Simulation summary

Crystal, Space group, System, Theory, Remark, Result, observed
cubic magnesium germanide, -, -, HSEsol, -, computed E_g^dir 1.76 eV, smallest direct gap 1.64 eV
monoclinic Ga4SnSe7, "Pc, no. 7", -, PBE+D3, D3 may have made this false, E_f -0.55 eV per atom, -
sphene (calcium titanium silicate), "C2/c, no. 15", -, AM05, -, cell volume per atom 11.5 A^3/atom, volume 11.43 Å³/atom (diffraction)
cubic FeAl (iron monoaluminide), "Pm-3m, no. 221", -, rev-vdW-DF2, -, cell volume per atom 11.7 A^3/atom, volume 12.32 Å³/atom (diffraction)
Li3NiCoMnO6, C2, -, r2SCAN+D4, -, E_f -1.93 eV per atom, -
rutile magnesium fluoride, -, -, "PET-MAD (a learned potential that was trained on r2SCAN), at its own relaxed structure and not DFT's", -, E_f -3.85 eV per atom, "formation enthalpy -268.4 kcal/mol (single crystal, 298.15 K, reaction calorimetry)"
PrAlO3, R-3c, -, r2SCAN0, 4f levels left out, computed E_gap 6.55 eV, -
chalcopyrite copper gallium telluride, "I-42d, no. 122", -, r2SCAN+D4, -, elastic constant C33 81.1 GPa; elastic constant C44 38.2 GPa; elastic constant C66 38.6 GPa, -
åkermanite (dicalcium magnesium disilicate), -, -, rVV10, -, cell parameter a 7.876 Å; c-axis lattice parameter 5.022 Å, "a = 7.834, c = 5.008 Å (diffraction)"
zinc-blende indium phosphide, "F-43m, no. 216", -, B3LYP, -, clamped-ion dielectric permittivity ε(∞) 9.83, electronic permittivity 9.52 (300 K)
monoclinic KInSe2, "C2/c, no. 15", -, HSE06, -, computed E_gap 2.50 eV, "KInSe2 (C2/c): optical gap 2.71 eV (at an unstated temperature, from a Tauc plot of absorption, on a film)"
cubic Ca3Al2Si3O12, "Ia-3d, no. 230", -, GGA-PBEsol, "of the electrons alone, at long wavelengths", n 1.81; birefringence Δn 0.000, "refractive index 1.734 (grossular garnet, at 589 nm)"
triclinic AgPd(IO3)3, "P-1, no. 2", on the r2SCAN structure, evGW0, -, computed E_g^dir 4.00 eV, -
tetragonal La3Si2, "P4/mbm, no. 127", -, GGA-PBE, -, E_f -0.63 eV per atom, -
tetragonal BaNd2ZnO5, "I4/mcm, no. 140", -, BLYP, -, E_f -2.84 eV per atom, -
cubic ZnTe (zinc telluride), "F-43m, no. 216", on the r2SCAN+rVV10 structure, an optimally tuned hybrid with spin-orbit coupling, -, computed E_gap 2.35 eV, band gap 2.26 eV